{"formula": "ordered Mg0.5Cd0.5Te", "sg": "P-4m2", "xc": "PBEsol", "average volume per atom [Å³ per atom]": 33.8}
{"formula": "Sr2NiTaO6", "sg": "Fm-3m", "case": "spins ferromagnetic", "xc": "MS-PBEl", "average volume per atom [Å³ per atom]": 12.3}
{"formula": "C2F6Zn", "sg": "P21/c", "case": "at 2 GPa", "xc": "rVV10", "average volume per atom [Å³ per atom]": 11.8}
{"formula": "CoPtFe6", "sg": "P-6m2", "xc": "r²SCAN+rVV10", "remark": "not the ground state", "average volume per atom [Å³ per atom]": 12.4}
{"formula": "FeCl2F6", "sg": "R-3", "xc": "r²SCAN+D3(BJ)", "average volume per atom [Å³ per atom]": 14.7}
{"formula": "WTi2Mo2C5", "sg": "R3m", "case": "-2.4% biaxial strain in the (0001) plane", "xc": "PBEsol", "average volume per atom [Å³ per atom]": 9.8}
{"formula": "L10 PdFe", "xc": "LAK", "remark": "not the ground state", "average volume per atom [Å³ per atom]": 14.8}
{"formula": "Li2PbSnS2Se2", "sg": "P2", "case": "-1.5% biaxial strain in the (001) plane", "xc": "r2SCAN", "average volume per atom [Å³ per atom]": 23.9}
{"formula": "bismuth chloride", "sg": "Pmmn", "xc": "r²SCAN+D3(BJ)", "average volume per atom [Å³ per atom]": 28.2, "experiment": "BiCl3 (Pna21): volume 27.58 Å³/atom (diffraction)"}
{"formula": "CsCl-type MgLa", "xc": "r2SCAN", "average volume per atom [Å³ per atom]": 31.5, "experiment": "volume 31.29 Å³/atom (diffraction)"}
{"formula": "Ru2IrO6", "sg": "P-3m1", "case": "+0.8% biaxial strain in the (0001) plane", "xc": "MACE-MPA-0 (machine-learned potential)", "average volume per atom [Å³ per atom]": 9.9}
{"formula": "Y2Pd12BiAs", "sg": "I4/mmm", "xc": "r2SCAN", "average volume per atom [Å³ per atom]": 16.8}
{"formula": "La2Ni4Sb2CN", "sg": "C2/m", "case": "-0.75% uniaxial strain along [010]", "xc": "PBEsol", "average volume per atom [Å³ per atom]": 16.1}
{"formula": "CaScAl4", "sg": "Pmma", "xc": "r2SCAN", "average volume per atom [Å³ per atom]": 19.5}
{"formula": "Cu4Al", "sg": "R-3m", "xc": "MACE-MPA-0 (machine-learned potential)", "average volume per atom [Å³ per atom]": 12.6}
{"formula": "BaAgZn6", "sg": "P4/mmm", "xc": "r2SCAN", "average volume per atom [Å³ per atom]": 20.5}
{"formula": "TaRuFeIn", "sg": "F-43m", "xc": "AM05", "average volume per atom [Å³ per atom]": 14.8}
{"formula": "VZn5Ag2", "sg": "I4/mmm", "xc": "r2SCAN", "average volume per atom [Å³ per atom]": 14.8}
{"formula": "alpha-krypton difluoride", "sg": "I4/mmm", "case": "at 4 GPa", "xc": "r²SCAN+rVV10", "average volume per atom [Å³ per atom]": 15.1}
{"formula": "Cu4AgAl", "sg": "C2/m", "xc": "PET-OMAD-S (machine-learned potential)", "average volume per atom [Å³ per atom]": 12.7}
{"formula": "BaNiPb2", "sg": "Cmcm", "case": "+0.5% uniaxial strain along [100]", "xc": "PBEsol", "average volume per atom [Å³ per atom]": 27.4}
{"formula": "V4Cu5O12", "sg": "C2/c", "xc": "MACE-MPA-0 (machine-learned potential)", "average volume per atom [Å³ per atom]": 10.9}
{"formula": "TaNbRu4Co2", "sg": "Pmm2", "xc": "r2SCAN", "average volume per atom [Å³ per atom]": 13.7}
{"formula": "SrCaFeN2", "sg": "C2/m", "case": "-2.25% uniaxial strain along [100]", "xc": "HSE06", "average volume per atom [Å³ per atom]": 17.8}
{"formula": "Ni5CuGa4", "sg": "P4/mmm", "case": "-2.4% biaxial strain in the (001) plane", "xc": "r2SCAN", "average volume per atom [Å³ per atom]": 11.6}
{"formula": "ordered ZrPtSe2.5Te1.5", "sg": "Pm", "case": "-0.8% uniaxial strain along [100]", "xc": "r²SCAN+rVV10", "average volume per atom [Å³ per atom]": 25.1}
{"formula": "Zr2Ti3Ge4", "sg": "P21/c", "case": "at 2 GPa", "xc": "PET-MAD-S 1.6 (machine-learned potential)", "average volume per atom [Å³ per atom]": 16.9}
{"formula": "manganese(III) oxide", "sg": "R-3", "case": "-2% biaxial strain in the (0001) plane", "xc": "r2SCAN", "average volume per atom [Å³ per atom]": 9.7, "experiment": "unstrained Mn2O3 (R-3): volume 9.87 Å³/atom (diffraction)"}
{"formula": "Ca2TaPbO6", "sg": "R3", "xc": "r2SCAN", "average volume per atom [Å³ per atom]": 14.1}
{"formula": "MgHfTe2", "sg": "P63/mmc", "xc": "PET-OMat-S (machine-learned potential)", "average volume per atom [Å³ per atom]": 24.9}
{"formula": "Pb3GeSe4", "sg": "Pm", "case": "P1 order", "xc": "rVV10", "average volume per atom [Å³ per atom]": 30.8}
{"formula": "LiScSn2O6", "sg": "R3", "xc": "SevenNet-0+D3(BJ) (machine-learned potential)", "average volume per atom [Å³ per atom]": 11.6}